Computed values

orthorhombic PtNiGeSi (space group Pmc2_1), +1% biaxial strain parallel to (001)
functional: PET-OMat-S (machine-learned potential)
volume: 14.6 Å³ per atom

chalcopyrite lithium gallium ditelluride (space group I-42d)
functional: r2SCAN meta-GGA
hole mass (harmonic mean over directions): 0.363 m_e
melting point: 951.8 K
lab value: melting point 940 K (conventional and high-speed thermal analysis with static tensimetry)

Sb2Se2Te, sheet, +4.5% biaxial strain in its plane
functional: rev-vdW-DF2
remark: doubtful
electron affinity: 4.20 eV

Mo2NbN3 (space group P-6), +1.5% uniaxial strain along [0001], other dimensions held
functional: r2SCAN meta-GGA
theoretical band gap: 0.00 eV

CaFeH3 (space group Pm-3m)
functional: DFT-LDA
volume: 8.0 Å³ per atom

cubic Li2IrGa (space group F-43m)
functional: DFT (PBEsol)
density: 8.714 g/cm³
mean distance to the nearest neighbour: 2.575 Å
lattice constant a: 5.946 Å
mean distance from the Ir site to its 8 nearest neighbours: 2.575 Å

monoclinic In3GaAl2N6 (space group Cm)
functional: DFT (PBE)
mean electron mass: 0.12 electron masses

thortveitite-type In2Ge2O7 (space group C2/m)
functional: DFT (PBE)
hole mass (harmonic mean over directions): 1.153 m_e

beta-tungsten monoboride
functional: DFT (PBE)
density of states within about 0.2 eV of the Fermi level: 0.403 states/eV per atom
mean Fermi velocity: 6.623 10⁵ m/s

trigonal ScLuO3 (space group P3m1), +1.6% biaxial strain parallel to (0001)
functional: DFT (PBEsol)
lattice constant a: 3.508 Å
lattice constant c: 5.488 Å
density: 7.606 g/cm³
mean distance to the nearest neighbour: 2.149 Å
shortest distance from O to its first shell of neighbours: 2.071 Å
longest distance from O to its first shell of neighbours: 2.819 Å

tetragonal ordered Cs0.5Na0.5F (space group P4/mmm)
functional: DFT (PBEsol)
volume: 21.6 Å³ per atom

monoclinic ordered Ge0.5Si2.5N4 (space group Pm), sheared by +4.5% between the [010] and [001] axes
functional: DFT (PBEsol)
mean electron mass: 0.47 electron masses

Zn5S4Se (space group R3m), +1% uniaxial strain along [1-100]
functional: DFT (PBEsol)
mean electron mass: 0.15 electron masses

tetragonal barium tritelluride (space group P-42_1m)
functional: PET-OMat-S (machine-learned potential)
elastic constant C44: 21.02 GPa
Poisson's ratio (Hill average): 0.275
longitudinal speed of sound in a polycrystal: 2.913 km/s
transverse speed of sound in a polycrystal: 1.623 km/s
elastic Debye temperature: 163.3 K

AgCu2Ga (space group P4/mmm), +1% biaxial strain in the (001) plane
functional: r2SCAN meta-GGA
lattice constant a: 2.986 Å
lattice constant c: 6.189 Å
density: 9.165 g/cm³
mean distance to the nearest neighbour: 2.576 Å
shortest distance from Ga to its first shell of neighbours: 2.531 Å
longest distance from Ga to its first shell of neighbours: 2.531 Å

monoclinic PbGe3 (space group C2/m)
functional: DFT (PBE)
volume: 28.7 Å³ per atom

Na7LiB4O10 (space group P1), -1% biaxial strain in the (001) plane
functional: SevenNet-l3i5 (machine-learned potential)
energy relative to the unstrained cell: 0.442 meV/atom
mean in-plane stress, positive in tension: -0.620 GPa

tetragonal Pd3In4 (space group I4/mmm), in the unit cell of Ag3In4
functional: DFT-LDA
density of states within about 0.2 eV of the Fermi level: 0.497 states/eV per atom

monoclinic PtV2P2Br2 (space group C2/m), [100] axis strained by +2%, remaining dimensions unchanged
functional: DFT (PBE)
density of states within about 0.2 eV of the Fermi level: 0.512 states/eV per atom
energy relative to the unstrained cell: 3.936 meV/atom
uniaxial stress, positive in tension: 3.458 GPa

Rb5PI2 (space group P4/mmm)
functional: PET-MAD-S 1.6 (machine-learned potential)
remark: doubtful: it relaxed to a cell whose proportions differ from the given one's by over 8%
elastic constant C11: 15.15 GPa
elastic constant C12: -2.68 GPa
elastic constant C13: 1.58 GPa
elastic constant C33: 3.85 GPa
elastic constant C44: 0.16 GPa

monoclinic CoSb2 (space group P21/c), +2.4% uniaxial strain along [100]
functional: DFT (PBEsol)
volume: 19.8 Å³ per atom

rhombohedral Gd2Cr3Co14 (space group R-3m)
functional: PBE+U
net moment: 0.08 μB per atom

B11 TiAg, ε_[100] = -0.75%, uniaxial
functional: DFT (PBE)
density of states within about 0.2 eV of the Fermi level: 0.472 states/eV per atom
mean Fermi velocity: 3.863 10⁵ m/s

cubic TlNaTiF6 (space group F-43m)
functional: DFT (PBEsol)
remark: doubtful: it includes the strain energy of another functional's geometry
energy of formation: -2.97 eV per atom